{"compound": "ordered PdSe0.25S1.75", "space_group": "R3, no. 146", "method": "PET-OMat-S (machine-learned potential)", "remark": "doubtful: the cell and its end members may not have kept one structure", "energy of mixing ΔE_mix (reference states: PdSe2 and PdS2, both in space group Pa-3) [meV/atom]": 8.210}
{"compound": "w-BN", "space_group": "P6_3mc, no. 186", "method": "PBE", "computed band gap [eV]": 5.21, "measured": "BN (h-BN, P63/mmc): band gap 6.1 eV"}
{"compound": "Mo3WS4Se4", "space_group": "R3m", "method": "MACE-MPA-0+D3(BJ) (machine-learned potential)", "ΔH_f [eV atom⁻¹]": -0.82}
{"compound": "HfSiSn2O8", "space_group": "Immm, no. 71", "method": "SevenNet-0 (machine-learned potential)", "V/N [Å^3/atom]": 11.5}
{"compound": "TaWSi4", "space_group": "C2/m", "system": "Zr substituting for Ta, 1 in 6", "method": "r2SCAN+rVV10", "density of states N(E) averaged over approximately E_F ± 0.4 eV [states/eV per atom]": 0.234}
{"compound": "SnO", "space_group": "Pmn2_1, no. 31", "system": "free-standing 2D crystal, N = 2 layers", "method": "PBEsol+D3", "computed band gap [eV]": 1.74, "measured": "SnO (P4/nmm): optical gap 4.2 eV (nanostructure, 1 layer, electron energy-loss onset)"}
{"compound": "β-Si3N4(0001) slab", "system": "7.3 Å thick layer", "method": "RPBE", "E_vac − E_VBM [eV]": 5.58}
{"compound": "WN(10-10) slab", "space_group": "P6_3/mmc, no. 194", "system": "4.9 Å thick layer", "method": "PBE", "remark": "doubtful: it includes the strain energy of another functional's geometry", "surface energy per unit area [J/m^2]": 0.81}
{"compound": "Cr2VTe4(001) slab", "space_group": "C2/m, no. 12", "system": "18.4 Å thick layer", "method": "PBE", "average nearest-neighbor distance [angstrom]": 2.696, "film thickness t from the outermost nuclear positions [angstrom]": 17.59, "smallest interatomic separation [angstrom]": 2.573}
{"compound": "InGaSSe", "space_group": "R3m", "method": "PBE+D3", "V/N [Å^3/atom]": 25.8}
{"compound": "Bi2Sb2Se3Te3", "system": "Cl_Te (site 2 of 3) in a sheet, 1 out of 6", "method": "PBEsol", "remark": "doubtful", "total magnetic moment per cell [μB]": 0.314, "largest atomic spin magnetic moment [μB]": 0.025}
{"compound": "TiSnS4", "space_group": "P2/m, no. 10", "system": "Vac_Sn (q = 0), 24-atom cell, μ_i = μ_i(pure element)", "method": "SevenNet-l3i5 (machine-learned potential)", "remark": "doubtful: it includes the strain energy of another functional's geometry", "E_form [eV]": 2.81}
{"compound": "HfPtGe2(100) slab", "space_group": "Pmn2_1, no. 31", "system": "7.7 Å thick layer", "method": "PET-OMAD-S (machine-learned potential)", "surface energy per unit area [J/m^2]": 1.45}
{"compound": "C", "space_group": "Fd-3m", "system": "B substituting for C, 1 in 54", "method": "PET-MAD-S 1.6+D3(BJ) (machine-learned potential)", "substitution energy E_sub [eV]": 0.74}
{"compound": "Cd3Ga2GeO8", "space_group": "Cm", "method": "MACE-MPA-0 (machine-learned potential)", "ΔH_f [eV atom⁻¹]": -1.52}
{"compound": "TiAl", "space_group": "P-6m2", "system": "(11-20) surface, 7.2 Å film", "method": "PBEsol", "electron work function [eV]": 3.07}